DFT results

We ran PET-OMAD-S (machine-learned potential) on Be₄SiGe (R3̄m, #166) and found that its elastic tensor component C44 is 37.73 GPa, its Poisson's ratio (Voigt–Reuss–Hill average) is 0.284, its v_L (polycrystal) is 7.034 km s⁻¹, its v_t (polycrystal) is 3.866 km s⁻¹ and its Θ_D (elastic) is 554.2 K.
We ran r2SCAN meta-GGA on CdGaAlSSe₃ (P1, #1) (biaxially strained by -2% in the (001) plane) and found that its V/N is 25 Å3/atom.
We ran DFT-LDA on Mg₃ZnO₄ (Cmmm, #65) (biaxially strained by +1% in the (001) plane) and found that its E_strained − E_unstrained is 2.167 meV/atom and its average in-plane stress (tensile positive) is 3.712 GPa.
We ran r2SCAN meta-GGA on BAl₃P₃Sb (Pmm2, #25) and found that its density of electronic states g(E) within roughly 0.2 eV on either side of the Fermi level is 0.074 states/eV per atom.
We ran r2SCAN meta-GGA on tetragonal silver thiogallate (remark: doubtful: two programs disagree under PBEsol) and found that its κ_L along the c axis at room temperature is 1.187 W/m-K and its mean κ_lat of the monoisotopic crystal at room temperature is 1.302 W/m-K. Measurements on it find a thermal conductivity of 1.4 W/(m K) (along c, 293 K).
When Zr₄Se₃S₅ (Cm, #8) is calculated with GFN1-xTB (tight binding) (remark: doubtful: it relaxed to a cell whose proportions differ from the given one's by over 8%), the hole effective mass (harmonic mean over directions) is 0.640 m₀, the Voigt–Reuss–Hill shear modulus is 14.59 GPa, the aggregate Young's modulus Y (VRH) is 39.14 GPa and the Poisson's ratio (Voigt–Reuss–Hill average) is 0.341.
We ran OFR2 on CdMg₂S₂Se (R3m, #160) (under an applied pressure of 4 GPa) and found that its V/N is 23 Å3/atom.
When Au₄Cd₂Sn₃BiSb₂ (I4̄2m, #121) is calculated with HSE06 hybrid DFT, the V/N is 25 Å3/atom.
When Sn₃AsO₄F₃ (R3, #146) is calculated with DFT-LDA (remark: doubtful), the hole effective mass (harmonic mean over directions) is 3.829 m₀.
We ran HISS on ScLaPt₂Al₂ (P3̄m1, #164) (under an applied pressure of 12 GPa) and found that its density of electronic states g(E) within roughly 0.2 eV on either side of the Fermi level is 0.396 states/eV per atom.
We ran HSE06 hybrid DFT on Mg₃CuGa₂Al₃ (P6̄2m, #189) and found that its density of electronic states g(E) within roughly 0.2 eV on either side of the Fermi level is 0.270 states/eV per atom.
When Ni₂In (Fd3̄m, #227) is calculated with optB88-vdW, the formation enthalpy is 0.0 eV per atom.
We ran r2SCAN meta-GGA on LaScO3 (P-6m2) and found that its calculated band gap is 2.0 eV. When LaScO3 (Pnma) is measured, the band gap is 6.0 eV (onset of optical conductivity).
We ran PET-MAD-S 1.6 (machine-learned potential) on TiTaWGa (F4̄3m, #216) and found that its compression modulus is 169 GPa.
When Nb₂RuNi (P4/mmm, #123) is calculated with GGA-PBEsol, the V/N is 15 Å3/atom.
When hafnium triselenide (P2₁/m, #11) (biaxially strained by -1% in the (001) plane) is calculated with rVV10, the density of electronic states g(E) within roughly 0.2 eV on either side of the Fermi level is 0.122 states/eV per atom, the E_strained − E_unstrained is 1.989 meV/atom and the average in-plane stress (tensile positive) is -1.236 GPa.
We ran GGA-PBEsol on Y₂HfO₅ (C2/c, #15) and found that its V/N is 14 Å3/atom.
When MnCuGa (P6₃/mmc, #194) is calculated with GGA-PBEsol (remark: without LO-TO splitting), the highest-frequency Γ mode without LO–TO splitting is 271 cm⁻¹.
We ran SG4 on Ga₄P₂AsSb (P3m1, #156) (ε = +2% along [11̄00], all other strain components zero) and found that its E_strained − E_unstrained is 2.870 meV/atom and its uniaxial normal stress (compression negative) is 2.335 GPa.
We ran HSE06 hybrid DFT on RaAuSeF (P4/nmm, #129) (biaxially strained by -1.5% in the (110) plane) (remark: without LO-TO splitting) and found that its highest-frequency Γ mode without LO–TO splitting is 246 cm⁻¹.
We ran rev-vdW-DF2 on Hf₃TiBi₂P₂ (P3m1, #156) and found that its density of electronic states g(E) within roughly 0.2 eV on either side of the Fermi level is 0.301 states/eV per atom.
When Ca2MgTeO6 (C2/m) is calculated with r2SCAN meta-GGA, the formation enthalpy is -2.5 eV per atom.
We ran HSE06 hybrid DFT on Pt₂CdAl (P4/mmm, #123) (remark: doubtful) and found that its Fermi-surface average of v_F is 9.544 10⁵ m/s.
When Sr₃Lu₄O₉ (R3, #146) is calculated with PBEsol+D3(BJ), the formation enthalpy is -3.5 eV per atom.
We ran MACE-MPA-0 (machine-learned potential) on K₂YO₆I (Fm3̄m, #225) (+3% biaxial strain in (001), no Poisson relaxation) and found that its minimum optical phonon frequency ω_min at the Γ point (imaginary modes negative) is 104.8 cm⁻¹.
When lithium cesium sulfate (F4̄3m, #216) is calculated with vdW-DF2, the formation enthalpy is -2.0 eV per atom.
We ran HSE06 hybrid DFT on Pt2CuAu (I4/mmm) (on the lattice of Pt2CuZn) and found that its calculated band gap is 0.0 eV.
We ran PET-MAD-S 1.6 (machine-learned potential) on TiWPtAl₃ (Amm2, #38) (-3% [010] uniaxial strain) and found that its minimum optical phonon frequency ω_min at the Γ point (imaginary modes negative) is 102.9 cm⁻¹.
We ran GGA-PBEsol on germania (C222₁, #20) and found that its minimum optical phonon frequency ω_min at the Γ point (imaginary modes negative) is -65.15 cm⁻¹, its average electronic part of the relative permittivity is 2.797 and its direction-averaged n(0) is 1.672. In experiments on GeO2 (P42/mnm), the electronic permittivity is 4.1 (in the basal plane). In experiments on GeO2 (phase not stated), the refractive index is 2.016 (at 589 nm, cation coordination 6, mean if anisotropic).
When TiSi₃C₄ (R3m, #160) is calculated with GFN1-xTB (tight binding), the conduction-band effective mass is 2.21 m₀.
We ran optB88-vdW on RuPt (P4/mmm, #123) (applied [100]–[001] shear of +1.8%) (remark: without LO-TO splitting) and found that its highest-frequency Γ mode without LO–TO splitting is 201 cm⁻¹.
We ran GGA-PBEsol on HfIr₂Ga (I4/mmm, #139) and found that its V/N is 15 Å3/atom.